Computed values

## HfZr3O8 (space group Amm2, #38), ε_[001] = -3%, uniaxial
PET-MAD-S 1.6 (machine-learned potential) results
volume per atom: 11.0 Å^3/atom

## WMo3S8 (space group P-6m2, #187), ε_[11-20] = -0.75%, uniaxial
PBE+D3(BJ) results
volume per atom: 17.2 Å^3/atom

## D03 Fe3Si
DFT (PBE) results
volume per atom: 11.0 Å^3/atom
measured: volume = 11.34 Å³/atom (diffraction)

## tr6-CaSi2, input structure: variant 2 in space group R-3m
DFT (r2SCAN) results
volume per atom: 21.9 Å^3/atom
measured: CaSi2 (P-3m1): volume = 22.25 Å³/atom (diffraction)

## TiMoS2Se2 (space group P3m1, #156), ε_[11-20] = +1.5%, uniaxial
PBE+D3(BJ) results
volume per atom: 19.2 Å^3/atom

## GeSi3O8 (space group C2/m, #12)
rigid-ion Morse (force field) results
volume per atom: 8.6 Å^3/atom

## LaAlO3 (space group P3m1, #156)
RPBE results
volume per atom: 14.3 Å^3/atom
measured: LaAlO3 (Pm-3m): volume = 11.11 Å³/atom (diffraction)

## Al4PAs2Sb (space group Pm, #6), under biaxial strain of -0.75% in the (010) plane
GFN1-xTB (tight binding) results
volume per atom: 22.1 Å^3/atom

## theta-Al2O3 (space group C2/m, #12), under biaxial strain of +1% in the (001) plane
DFT (PBE) results
volume per atom: 9.8 Å^3/atom
measured: unstrained Al2O3 (C2/m): volume = 9.37 Å³/atom (diffraction)

## NiPd (space group R-3m, #166)
MACE-MPA-0 (machine-learned potential) results
volume per atom: 13.4 Å^3/atom

## MgCu3S4 (space group P4mm, #99), under 16 GPa
DFT (PBE) results
volume per atom: 14.7 Å^3/atom

## TaO2 (space group I4_1/a, #88)
DFT (PBE) results
volume per atom: 11.9 Å^3/atom

## GaB3N3Sb (space group Pmm2, #25)
PBE+D3(BJ) results
volume per atom: 13.0 Å^3/atom

## V2AlC MAX phase, under biaxial strain of +2% in the (0001) plane
DFT (PBE) results
volume per atom: 12.4 Å^3/atom

## AuPd9In2 (space group Cmmm), at 6 GPa
DFT (PBE) results
volume per atom: 15.7 Å^3/atom

## GaAlN2 (space group P3m1, #156)
PET-OMAD-S+D3(BJ) (machine-learned potential) results
volume per atom: 10.7 Å^3/atom